{"formula": "Y2CS", "sg": "R-3m", "xc": "r2SCAN", "lattice thermal conductivity in its best direction at 300 K by the Boltzmann equation in r2SCAN [W/(m K)]": 13.29, "rise in the lattice thermal conductivity in r2SCAN at 300 K with one isotope of each element [%]": 0.6}
{"formula": "Pb2In3Cl7", "sg": "Cmc21", "xc": "r2SCAN", "net magnetic moment [μB/atom]": 0.0}
{"formula": "NaCl-type LaO", "xc": "Meep, on r2SCAN+rVV10", "wire-grid extinction ratio at 193 nm [dB]": 12.9, "wire-grid transmittance at 193 nm [%]": 47}
{"formula": "SrZn₂O₃", "sg": "Immm", "xc": "r2SCAN", "share of the positive part of the expansion at 300 K that modes with a negative Grüneisen parameter cancel, by r2SCAN [%]": 0.00, "mean linear thermal expansion at 300 K in the full quasi-harmonic approximation by r2SCAN [10⁻⁶/K]": 15.2, "highest thermal expansion in any direction at 300 K by r2SCAN [10⁻⁶/K]": 26.6, "lowest thermal expansion in any direction at 300 K by r2SCAN [10⁻⁶/K]": -2.5, "thermal expansion along the least expanding axis at 300 K by r2SCAN [10⁻⁶/K]": -2.5}
{"formula": "CdZnTe2", "sg": "I-42d", "xc": "G0W0 from r2SCAN (with r2SCAN's spin-orbit coupling added)", "calculated least direct gap by G0W0 with spin-orbit coupling [eV]": 1.83, "calculated excess of the least direct gap over the band gap by G0W0 with spin-orbit coupling [eV]": 0.00}
{"formula": "ordered Sr₀.₇₅Ca₀.₂₅HfO₃", "sg": "Pm", "xc": "PBE0", "formation energy [eV/atom]": -3.5}
{"formula": "pseudocubic Si₃P₄", "sg": "P4̄3m", "xc": "r2SCAN", "lattice thermal conductivity in its best direction at 300 K by the Boltzmann equation in r2SCAN [W/(m K)]": 38.95, "rise in the lattice thermal conductivity in r2SCAN at 300 K with one isotope of each element [%]": 2.06}
{"formula": "KSrNb₂O₆F", "sg": "Ima2", "xc": "r2SCAN", "shear modulus [GPa]": 53, "Young's modulus [GPa]": 137}
{"formula": "B1 SrS", "xc": "r2SCAN+rVV10", "net magnetic moment [μB/atom]": 0.0}
{"formula": "BaNiF₄", "sg": "Cmc2₁", "xc": "r2SCAN+U", "bulk modulus [GPa]": 63}
{"formula": "RbTbTe2", "sg": "R-3m", "xc": "r2SCAN", "density [g/cm³]": 5.50, "energy above competing phases [meV/atom]": -150}
{"formula": "MgTa₂O₆", "sg": "Pnma", "xc": "HSE06, of the electrons alone, at long wavelengths", "birefringence": 0.161, "refractive index": 2.064, "observed": "MgTa2O6 (P42/mnm): refractive index = 2.18 (along c, direct focusing in a polarizing microscope)"}
{"formula": "PbSe₂", "sg": "P3̄m1", "xc": "r2SCAN+rVV10", "volume [Å³/atom]": 26}
{"formula": "ordered Mg₀.₇₅Zn₀.₂₅Te", "sg": "P4̄3m", "case": "temperature: 300, grain: 1000", "xc": "r2SCAN+rVV10", "lattice thermal conductivity along c at 300 K by the Boltzmann equation in r2SCAN [W/(m K)]": 11.03}
{"formula": "CaLaAlO₄", "sg": "I4mm", "xc": "r2SCAN", "shear modulus [GPa]": 90, "Young's modulus [GPa]": 230}
{"formula": "MnFe₄", "sg": "Fmmm", "case": "(113) facet", "xc": "r2SCAN", "work function [eV]": 4.3}